Calculated properties

crystal, space group, case, method, result, observed
TaMnCo2, Fm-3m, -, "r2SCAN, from the Fermi surface", mean plasma frequency 4.14 eV, -
Pb2Si23O47(O2), P1, -, r²SCAN, hole self-trapping energy 2.07 eV; depth of the self-trapped hole's level 3.70 eV, -
KNaMo3O10, Pnma, -, "a learned potential, on slabs that it relaxed and DFT didn't", "mean surface energy of the equilibrium shape, from slabs that a learned potential relaxed and DFT didn't 0.33 J/m²; share of the equilibrium shape on its main form of face, from slabs that a learned potential relaxed and DFT didn't 53 %; flatness of the equilibrium shape, from slabs that a learned potential relaxed and DFT didn't 1.08; elongation of the equilibrium shape, from slabs that a learned potential relaxed and DFT didn't 1.98; sphericity of the equilibrium shape, from slabs that a learned potential relaxed and DFT didn't 0.86", -
GaAl4Se8, F-43m, -, r2SCAN+rVV10, shear modulus 16 GPa; Young's modulus 43 GPa, -
CuAlI4, I-4, H_i, "the study of a defect (r2SCAN, against HSE06's band edges)", "defect's formation energy in mid-gap, under the growth that favours it 2.03 eV", -
TlSe-type TlInS2, I4/mcm, -, HSE06, theoretical least direct gap 1.49 eV; theoretical band gap with spin-orbit coupling 1.28 eV, "TlInS2 (layered, C2/c): smallest direct gap = 2.58 eV (10 K, absorption and reflection spectroscopy), band gap = 2.28 eV (fundamental absorption edge)"
Y8C3N, R-3m, -, r2SCAN+rVV10, net moment 0.11 μB per atom, -
CsNb30C15O6, P-31m, -, r²SCAN, mean surface energy of the equilibrium shape 0.69 J/m²; share of the equilibrium shape on its main form of face 81 %; flatness of the equilibrium shape 7.69; elongation of the equilibrium shape 1; sphericity of the equilibrium shape 0.49; formation energy of a 5 nm particle -0.839 eV per atom, -